Computed values

When the Ni$_{\mathrm{Zn}}$ defect in ordered Cd$_{0.875}$Zn$_{0.125}$Te [#216] (growth conditions most conducive to defect formation) is calculated with r²SCAN+rVV10 with HSE06 band edges, the defect formation energy at mid-gap is 0.74 eV.

When a Ge$_7$Si$_{25}$(02$\bar{3}$) slab [#1] (Ge$_5$Si$_{11}$-terminated, with Ge$_2$Si$_{14}$ beneath, from the bulk band edges) is calculated with hybrid DFT (HSE06), the electron affinity (EA) is 4.1 eV.

We ran r²SCAN+rVV10 with HSE06 band edges on Zr on Pr's site in NaPrTe2 [Fd-3m] (remark: further charges may be stable) and found that its photoluminescence linewidth at 300 K for recombination of a valence-band hole with the defect in charge state 0 is 0.26 eV.

When a Ni$_2$Co$_5$(001) slab [#12] (Co-terminated, with Ni, Co, Co and Co beneath) is calculated with DFT (r2SCAN), the tensile surface stress τ averaged over in-plane directions is 1.8 N/m.

When N vacancy diffusion in SnGa$_2$MgN$_4$ [#121] (ion charge: -3, path: the easiest) is calculated with r²SCAN on a learned potential's paths, the migration barrier is 1.23 eV.

When the Vac$_{\mathrm{La}}$ defect in rhombohedral lanthanum gallium oxide is calculated with r²SCAN with HSE06 band edges (remark: further charges may be stable), the FWHM at 300 K of the luminescence from electron capture by a centre of charge -2 is 0.65 eV.

We ran DFT (r2SCAN) on a Ru$_2$BaO$_6$(0001) slab [#162] (terminated by half a plane of Ba, with 3 O beneath) and found that its local magnetic moment of the topmost Ru atoms is 1.33 Bohr magnetons.

We ran r²SCAN+rVV10 on AuBiTl$_2$Br$_6$ [#1] and found that its E$_{form}$ is -0.7 eV atom⁻¹.

We ran hybrid DFT (HSE06) on Er on Al's site in Al2CS [P-4m2] (remark: 4f levels left out) and found that its (0/1+) donor level above the valence band is 0.49 eV and its (0/1+) donor level below the conduction band is 0.70 eV.

We ran hybrid DFT (HSE06) on a C$_{12}$H$_{10}$O$_2$PbS$_2$(102) slab [#14] (H-terminated, with 2 H beneath, from the bulk band edges) and found that its electron affinity (EA) is 3.5 eV.

We ran DFT (r2SCAN) on the (100) facet of mitscherlichite (K$_2$CuCl$_4$·2H$_2$O) (terminated by 2 Cl, with 2 H beneath) and found that its surface energy per unit area is 0.2 J/m^2.

We ran r²SCAN with HSE06 band edges on the Vac$_{\mathrm{Pt}}$ defect in Ti$_2$PtBa$_4$O$_{10}$ [#64] (remark: further charges may be stable) and found that its ZPL (e⁻ capture at q = -3) is 2.68 eV, its Franck–Condon relaxation energy on electron trapping by the -3 charge state is 0.95 eV, its avg. phonon energy (e⁻ capture at q = -3) is 48 meV, its lower bound on the Huang–Rhys factor S for electron capture in charge state -3 is 19.8, its classical energy barrier to non-radiative electron capture by the defect in charge state -3 is 0.79 eV and its PL peak position for radiative electron capture by the -3 charge state is 1.73 eV.

When the (101) tetragonal ScIn(AsO₄)₂ surface [I-4m2] (top layer In, then 2 O, from the bulk band edges) is calculated with hybrid DFT (HSE06), the E$_{vac}$ − E$_{VBM}$ is 8.1 eV.

We ran hybrid DFT (HSE06) on interstitial H in anatase TiO2 [I41/amd] and found that its (0/1+) donor level below the conduction band is 0.00 eV.

We ran DFT (r2SCAN) on a Pd$_2$Mg$_5$(10$\bar{1}$0) slab [#194] (terminated by 2 Mg, with Mg beneath and, on the other side, Mg-terminated, with 2 Pd beneath) and found that its average surface energy is 1.00 J/m^2 and its mean tensile surface stress τ (in-plane average) is 1.1 N/m.

We ran DFT (r2SCAN) on zircon-type yttrium chromate(V) and found that its V/N is 13 Å3/atom. When it is measured, the volume is 13.17 Å³/atom (diffraction).

We ran hybrid DFT (HSE06) on the Ga$_{\mathrm{i}}$ defect in GaInO$_3$ [#148] (remark: further charges may be stable) and found that its (2+/3+) triple donor level above the valence band is 3.27 eV, its (2+/3+) triple donor level below the conduction band is 0.15 eV, its (1+/2+) double donor level above the valence band is 3.35 eV, its (1+/2+) double donor level below the conduction band is 0.07 eV, its (0/1+) donor level above the valence band is 3.40 eV and its (0/1+) donor level below the conduction band is 0.02 eV.

We ran hybrid DFT (HSE06) on the C$_{\mathrm{O}}$ defect in Sr$_2$PO$_3$N [#62] (crystallographic site 8d, x/a = 0.23, y/b = 0.53, z/c = 0.33) and found that its (1+/2+) double donor level above the valence band is 1.04 eV, its (1+/2+) double donor level below the conduction band is 4.21 eV, its (0/1+) donor level above the valence band is 1.98 eV, its (0/1+) donor level below the conduction band is 3.27 eV, its (1-/0) acceptor level above the valence band is 2.11 eV and its (1-/0) acceptor level below the conduction band is 3.14 eV.

We ran r²SCAN with HSE06 band edges on the Mg$_{\mathrm{Bi}}$ defect in MgBi$_2$O$_4$ [#12] (growth conditions most conducive to defect formation) and found that its E$_{form}$ at the VBM (q = +1) is 2.06 eV, its E$_{form}$ at the VBM (q = 0) is 2.14 eV and its E$_{form}$ at the VBM (q = -1) is 2.89 eV.

We ran r²SCAN with HSE06 band edges on the Vac$_{\mathrm{In}}$ defect in InZn$_3$CuS$_5$ [#1] (crystallographic site 1a located at 0.5, 0.06, 0.8) (remark: further charges may be stable) and found that its ZPL (e⁻ capture at q = +1) is 1.39 eV and its Franck–Condon relaxation energy on electron trapping by the +1 charge state is 1.29 eV.

We ran r²SCAN+rVV10 on the (010) surface of Ba8IrO2 [C2/m] (ending in 2 Ba over Ba4IrO2) and found that its tensile surface stress τ averaged over in-plane directions is 0.2 N/m.

When the Y$_{\mathrm{Ba}}$ defect in TaLaBa$_2$O$_6$ [#12] is calculated with r²SCAN with HSE06 band edges (remark: further charges may be stable), the no. of unpaired electrons for defect charge +1 is 0.00 and the no. of unpaired electrons for defect charge 0 is 1.

When a MoNaRb$_2$F$_6$(100) slab [#225] (terminated by half a plane of Rb, with F beneath) is calculated with r²SCAN+U, the outward relaxation of surface Rb atoms relative to the slab center is -0.21 Å.

When the Vac$_{\mathrm{Zn}}$ defect in ordered Cd$_{0.125}$Zn$_{0.875}$Se [#216] (site multiplicity 4, Wyckoff letter b, coordinates 0.5, 0.5, 0.5) is calculated with r²SCAN with HSE06 band edges, the ZPL (e⁻ capture at q = -1) is 1.34 eV, the Franck–Condon relaxation energy on electron trapping by the -1 charge state is 0.38 eV, the avg. phonon energy (e⁻ capture at q = -1) is 18 meV, the lower bound on the Huang–Rhys factor S for electron capture in charge state -1 is 20.8, the classical energy barrier to non-radiative electron capture by the defect in charge state -1 is 0.60 eV and the PL peak position for radiative electron capture by the -1 charge state is 0.96 eV.